DFT results

- rock salt yttrium(III) nitride, uniaxial strain ε = -0.75% along [001]: MACE-MPA-0 (machine-learned potential) volume 14.8 Å³ per atom; vs measured: unstrained YN (Fm-3m): volume = 14.65 Å³/atom (diffraction)